CdHgZnS3 [Imm2]; LDA; theoretical band gap 0.56 eV
hexagonal close-packed Zr, +3% biaxial strain in the (10-10) plane; PBEsol (remark: doubtful); mean Fermi velocity 2.917 10⁵ m/s; energy relative to the unstrained cell 19.49 meV/atom
hexagonal HfMoN2 [#187]; PET-OMat-S (machine-learned potential); shear modulus (Hill average) 124.9 GPa; Young's modulus (Hill average) 327.2 GPa; elastic constant C11 439.6 GPa; elastic constant C12 185.3 GPa; elastic constant C13 208.2 GPa; elastic constant C33 505.2 GPa
rhombohedral Ga2NP [#160]; LDA (remark: without LO-TO splitting); highest zone-center phonon 578 cm-1
monoclinic SnSSe [#8]; PET-OMat-S+D3(BJ) (machine-learned potential); volume 24.2 Å³/atom
fluorite TiO2; PBE; theoretical band gap 1.17 eV [measured: TiO2 (phase not stated): band gap = 3.03 eV (0 K)]
monoclinic ordered In0.25Ga0.25Al0.5N [#8], +2.4% uniaxial strain along [010], other dimensions held; PBEsol (remark: without LO-TO splitting); highest zone-center phonon 698 cm-1
monoclinic OsSbS [#14], +1.5% uniaxial strain along [100]; SevenNet-l3i5 (machine-learned potential); volume 19.1 Å³/atom
4H-SiC [#186], +3% uniaxial strain along [0001], other dimensions held; PBE (remark: without LO-TO splitting); highest zone-center phonon 846 cm-1 [measured: unstrained SiC (3-layer polytype, F-43m): highest zone-centre phonon = 795 cm⁻¹ (Raman)]
hexagonal InGaO3 [P63/mmc], -1% biaxial strain in the (0001) plane; PBE (remark: doubtful); hole mass (harmonic mean over directions) 1.672 m_e
monoclinic TiO [C2/m]; TPSS; volume 10.7 Å³/atom [measured: volume = 10.80 Å³/atom (diffraction)]
monoclinic RhAgCu4 [#8], on the lattice of NiAgCu4; PBE; density of states within about 0.2 eV of the Fermi level 0.467 states/eV per atom
rhombohedral TiCoNiSi3 [#160], -2% biaxial strain in the (0001) plane; PBE; lattice constant a 3.764 Å; lattice constant c 19.88 Å; density 5.100 g/cm³; mean distance to the nearest neighbour 2.324 Å; shortest distance from Ni to its first shell of neighbours 2.356 Å; longest distance from Ni to its first shell of neighbours 2.567 Å
trigonal InGaAlP3 [#156]; HSE06; theoretical band gap 1.70 eV
orthorhombic MnHfO3 [#62]; r2SCAN; theoretical gap between filled and empty bands at the mesh's k-points, which can be wider than the band gap (0 if under 0.1 eV) 3.39 eV
tetragonal LiRh2Si2 [#127]; PBE; density of states within about 0.2 eV of the Fermi level 0.238 states/eV per atom; shear modulus (Hill average) 68.86 GPa; Young's modulus (Hill average) 181.4 GPa; elastic constant C11 238.1 GPa; elastic constant C12 137.2 GPa; elastic constant C13 94.73 GPa
cubic ordered Ta0.75Nb0.25C [#221], +0.8% biaxial strain in the (001) plane; PBE (remark: without LO-TO splitting); highest zone-center phonon 615 cm-1
rhombohedral Be2Zn3S4Se [#160]; r2SCAN; lowest optical phonon at the zone centre (negative if imaginary) 48.98 cm⁻¹; mean electronic relative permittivity 5.423; long-wavelength refractive index (mean over directions) 2.329; birefringence (extraordinary less ordinary index) 0.028
trigonal Na3ClI2 [#164]; PBE; bulk modulus 18 GPa
HfTi2GeO8 [Imm2]; PBE; volume 11.0 Å³/atom
tetragonal Al3Sb [#139]; PBE; theoretical band gap 0.00 eV
2H-Au; SCAN; volume 17.5 Å³/atom [measured: volume = 17.77 Å³/atom (diffraction)]
cubic RuSi2 [#225]; PBE; lowest optical phonon at the zone centre (negative if imaginary) 248.8 cm⁻¹
NbSSe [P-3m1]; PBE+D3(BJ); elastic constant C33 61.69 GPa; elastic constant C44 20.21 GPa; Poisson's ratio (Hill average) 0.225